First-principles data

ordered Rb0.5Li0.5TaO3 [Pmm2, no. 25], +2% [100] uniaxial strain by PBEsol (remark: doubtful) => directionally averaged hole effective mass (harmonic mean) 1.750 m₀
zinc-blende gallium antimonide [F-43m, no. 216] by PET-OMat-S+D3(BJ) (machine-learned potential) => volume 28.8 Å3/atom
NiCuSe2S2 [P2/m, no. 10] by RPBE => average DOS within approximately ±0.2 eV of the Fermi level 0.551 states/eV per atom
tungsten hexachloride (WCl6) [Im-3m, no. 229], under biaxial strain of +0.5% in the (001) plane by GLLB-SC => calculated direct band gap 3.392 eV
W3Se5S, sheet by HSE06@PBE => calculated band gap 2.16 eV
Ta2Si3C5 [I-4m2, no. 119], under biaxial strain of -0.8% in the (001) plane by PBE => average DOS within approximately ±0.2 eV of the Fermi level 0.422 states/eV per atom
YSc3GaN5 [I4mm, no. 107] by B3LYP => calculated direct band gap 1.648 eV
Co2Ni [P-3m1, no. 164] by rSCAN => average DOS within approximately ±0.2 eV of the Fermi level 0.872 states/eV per atom, average electron speed at the Fermi level 3.560 10⁵ m/s, spin polarisation near the Fermi level -69.77 %, largest atomic spin magnetic moment 1.836 μB
Ag3Co3Sn2 [P4mm, no. 99] by PBEsol => average DOS within approximately ±0.2 eV of the Fermi level 1.157 states/eV per atom, spin polarisation near the Fermi level -63.33 %, largest atomic spin magnetic moment 1.599 μB
SrPbTiSnSe6 [F-43m, no. 216] by MACE-MPA-0 (machine-learned potential) => volume 27.4 Å3/atom
HfVN2 [P4/mmm, no. 123] by SevenNet-0 (machine-learned potential) => elastic constant C44 36.98 GPa, polycrystalline Poisson's ratio ν (Hill average) 0.406, isotropic aggregate V_P 5.979 km s⁻¹, transverse wave speed c_T in a polycrystalline solid 2.375 km s⁻¹, θ_D from the mean sound velocity 365.6 K
rhombohedral perovskite cesium germanium chloride, -0.75% [1-100] uniaxial strain by PBE => volume 33.5 Å3/atom
L11 CoPt [R-3m, no. 166], -4.5% [0001] uniaxial strain by PBEsol => volume 12.8 Å3/atom; vs observed: unstrained CoPt (P4/mmm): volume 13.34 Å³/atom (diffraction)
ScCo3B2 [P6/mmm, no. 191], under biaxial strain of +1.5% in the (11-20) plane by PBE => calculated band gap 0.00 eV
Co3Ag2Cu [P3m1, no. 156] by r2SCAN => total magnetic moment per atom 0.95 μ_B/atom
indium(I) chloride (InCl) [Cmcm, no. 63], +1.2% [010] uniaxial strain by PBEsol (remark: doubtful) => average high-frequency dielectric constant 7.210, orientationally averaged refractive index in the long-wavelength limit 2.685